[r²SCAN] ZrTa5Pt2 in P-4m2, on the lattice of TiTa5Pt2: mean nearest-neighbor separation = 2.637 Å, average of the 14 shortest interatomic distances from the Zr site = 2.992 Å
[PBEsol] MnCo5 in P-62m (remark: doubtful): lowest optical phonon frequency at Γ (imaginary shown as negative) = 199.0 1/cm
[r2SCAN+rVV10] BN in P-6m2, #187, under 4.5 GPa: a-axis lattice constant = 2.493 Å, c = 6.002 Å, ρ_calc = 2.552 g cm⁻³, mean nearest-neighbor separation = 1.439 Å, minimum distance from N to its nearest neighbors = 1.439 Å, longest center-to-vertex distance in the N coordination polyhedron = 1.439 Å [experiment: BN (cubic, F-43m) at ambient pressure: density = 3.48 g/cm³ (theoretical full density); BN (α-BN, graphite type, P-6m2) at ambient pressure: a = 2.504, c = 6.674 Å]
[SevenNet-l3i5+D3(BJ) (machine-learned potential)] Mg2CdHgTe4 in P3m1, #156, biaxial ε_∥ = +2%, (0001) plane: atomic volume = 34.8 Å³ per atom
[SevenNet-l3i5 (machine-learned potential)] BiGaO2S in P4mm, #99: atomic volume = 16.5 Å³ per atom
[PBEsol] BaSrIr2Ge6 in Amm2, #38: calculated E_gap = 0.00 eV
[HSE06] MgZnSeS in Cc, #9 (remark: doubtful: it includes the strain energy of another functional's geometry): formation energy referenced to the I-42d phases of MgZnSe2 and MgZnS2 = 4.523 meV per atom
[r2SCAN+D3(BJ)] CrSiTe3 in R-3, #148: a-axis lattice constant = 6.797 Å, c = 20.79 Å, ρ_calc = 5.545 g cm⁻³, mean nearest-neighbor separation = 2.520 Å, minimum distance from Si to its nearest neighbors = 2.270 Å, longest center-to-vertex distance in the Si coordination polyhedron = 2.517 Å [experiment: a = 6.772, c = 20.671 Å (layered rhombohedral, hexagonal setting, powder XRD), density = 5.621 g/cm³ (hexagonal, calculated from X-ray cell)]
[HSE06] ZnIn2S2Se2 in P1, #1, under 6 GPa: longest center-to-vertex distance in the Se coordination polyhedron = 2.552 Å, ΔV/V = -12.25 %
[HISS+SOC] CaLa2SnO6 in R3, #146, cell parameters taken from PbLa2SnO6: calculated E_gap = 5.62 eV
[HISS+SOC] HgZn3SeTe3 in Pmm2, #25 (remark: without LO-TO splitting): ω_max(Γ) = 198 1/cm
[optB88-vdW] BiSbS2F2 in Pmn2_1, #31: formation energy from the elements = -1.50 eV per atom
[PBEsol] NaLiSeO4 in F-43m, #216 (remark: doubtful): direction-averaged hole mass m_h (harmonic mean) = 2.289 m_0
[r2SCAN+rVV10] In2Se in P-3m1, -1% biaxial strain in the (11-20) plane: density of states N(E) averaged over approximately E_F ± 0.2 eV = 0.292 states/eV per atom, mean Fermi speed = 8.532 10⁵ m/s
[r2SCAN+SOC] CaZr2Pd2 in I4/mmm: density of states N(E) averaged over approximately E_F ± 0.2 eV = 0.503 states/eV per atom
[PBEsol+SOC] MgYIr4 in F-43m: density of states N(E) averaged over approximately E_F ± 0.2 eV = 0.942 states/eV per atom